Calculated properties

Fe2GeO4 (Fd-3m) was studied in r2SCAN+D3 (remark: D3 may have made this false), where its lattice constant a equals 8.361 Å. When Fe2GeO4 (Fd-3m) is measured, a = 8.411 Å (spinel, normal spinel).
Cr5B3 (I4/mcm) was studied in optB86b-vdW, where its lattice constant a equals 5.414 Å and its lattice constant c equals 9.908 Å. Experiment gives it a = 5.478, c = 10.092 Å (powder, X-ray diffraction).